Formula & Symmetry & Case & Theory & Remark & Result & experiment \\
\hline
full-Heusler LiPd$_2$Ge & - & - & PET-MAD-S 1.6 (machine-learned potential) & - & cell volume per atom 13.7 A^3/atom & - \\
altaite (lead telluride) & - & - & mBJ & - & calculated E$_g$ 1.09 eV & band gap = 0.29 eV (cubic, 300 K) \\
δ′-niobium nitride & P6$_3$/mmc, No. 194 & +1% biaxial strain in the (0001) plane & r²SCAN & without LO-TO splitting & highest-frequency Γ mode without LO–TO splitting 654 cm⁻¹ & - \\
TiWN & P3m1, No. 156 & - & MACE-MPA-0 (machine-learned potential) & - & E$_f$ -0.81 eV atom⁻¹ & - \\
ordered Mg$_{0.5}$Zn$_{0.5}$Se & P3m1, No. 156 & - & PET-MAD-S 1.6 (machine-learned potential) & - & cell volume per atom 24.5 A^3/atom & - \\
magnesium silicide & Fm-3m, No. 225 & -1.5% uniaxial strain along [001] & GGA-PBE & - & cell volume per atom 21.3 A^3/atom & unstrained Mg2Si (Fm-3m): volume = 21.22 Å³/atom (diffraction) \\
cubic titanium carbide & - & - & GGA-PBEsol & - & density of electronic states g(E) within roughly 0.2 eV on either side of the Fermi level 0.150 states/eV per atom; unscreened plasma energy averaged over polarisation directions 3.585 eV; product of resistivity and electron mean free path, averaged over directions 23.58 10⁻¹⁶ Ω m² & - \\
wurtzite magnesium sulfide & - & - & PET-OMAD-S (machine-learned potential) & - & modulus of rigidity (Hill average) 15.41 GPa; isotropic Young's modulus in the Voigt–Reuss–Hill (VRH) scheme 42.33 GPa; single-crystal elastic constant C11 78.73 GPa; single-crystal elastic constant C12 48.26 GPa; single-crystal elastic constant C13 44.78 GPa; single-crystal elastic constant C33 69.56 GPa & - \\
Ca$_3$GeN & Pm-3m, No. 221 & - & PET-OMat-S (machine-learned potential) & - & longitudinal sound velocity v$_l$ (polycrystalline) 5.795 km/s; polycrystalline transverse sound velocity 3.479 km/s; θ$_D$^el 406.2 K & - \\
sodium telluride & Fm-3m, No. 225 & - & GW (G0W0 from PBEsol) & - & calculated E$_g$ 3.48 eV & - \\
NbMoRhAl & P4mm, No. 99 & - & PET-OMat-S (machine-learned potential) & - & lowest zone-center optical phonon frequency (negative if imaginary) 74.93 cm⁻¹ & - \\
ordered Ta$_{0.75}$Nb$_{0.25}$P & C2, No. 5 & - & PET-OMAD-S (machine-learned potential) & - & E$_f$ -1.05 eV atom⁻¹ & - \\
GaBPSb & P3m1 & -3% uniaxial strain along [0001] & GGA-PBE & - & elastic strain energy 12.69 meV atom⁻¹; uniaxial stress (+ tensile, − compressive) -6.931 GPa & - \\
ordered Ga$_{0.5}$In$_{0.5}$N & P-4m2, No. 115 & - & GGA-PBEsol & - & cell volume per atom 13.3 A^3/atom & - \\
YNi2Si2 & I4/mmm & - & DFT-LDA & - & cell volume per atom 14.2 A^3/atom & volume = 14.97 Å³/atom (diffraction) \\
fcc silver & - & +3% shear strain between [110] and [001] & SCC-DFTB (tight binding) & - & density of electronic states g(E) within roughly 0.2 eV on either side of the Fermi level 0.336 states/eV per atom; average electron speed at the Fermi level 11.68 10⁵ m/s; elastic strain energy 0.122 meV atom⁻¹; tangential stress 0.399 GPa & - \\
Zr & Fm-3m & - & r²SCAN & - & cell volume per atom 23.3 A^3/atom & Zr (Im-3m): volume = 23.72 Å³/atom (diffraction) \\
TaWMoP$_3$ & P3m1, No. 156 & - & GGA-PBEsol & - & single-crystal elastic constant C33 488.0 GPa; single-crystal elastic constant C44 200.3 GPa; unscreened plasma energy averaged over polarisation directions 4.575 eV; ħω_p,ab 4.224 eV; c-axis Drude plasma frequency 5.208 eV; product of resistivity and electron mean free path, averaged over directions 12.70 10⁻¹⁶ Ω m² & - \\
layered hexagonal MgMoN$_2$ & - & +2% biaxial strain in the (0001) plane & HSE06@PBE & - & calculated lowest direct band-gap energy E$_{dir}$ 2.198 eV & - \\
ordered Ga$_{0.5}$In$_{0.5}$P & P3m1, No. 156 & - & GGA-PBEsol & - & E$_f$ -0.27 eV atom⁻¹ & - \\
TiVC & R3m, No. 160 & - & MACE-MPA-0 (machine-learned potential) & - & modulus of rigidity (Hill average) 33.75 GPa; isotropic Young's modulus in the Voigt–Reuss–Hill (VRH) scheme 95.07 GPa; single-crystal elastic constant C11 305.1 GPa; single-crystal elastic constant C12 122.7 GPa; single-crystal elastic constant C13 112.9 GPa; single-crystal elastic constant C33 259.0 GPa & - \\
2H-SnS2 & P-3m1 & -0.75% uniaxial strain along [1-100] & HSE06@PBE & doubtful: the step to a band edge, which was taken from another method's bands, may not hold here & calculated E$_g$ 2.01 eV & unstrained SnS2 (P-3m1): band gap = 2.2 eV (298 K, direct) \\
CaCd$_2$Sb$_2$ & P-3m1, No. 164 & - & PBE0@PBE & doubtful: the step to a band edge, which was taken from another method's bands, may not hold here & calculated E$_g$ 1.08 eV & - \\
Ba2SO & P4/mmm & - & GGA-PBEsol & - & bulk modulus 55 GPa & - \\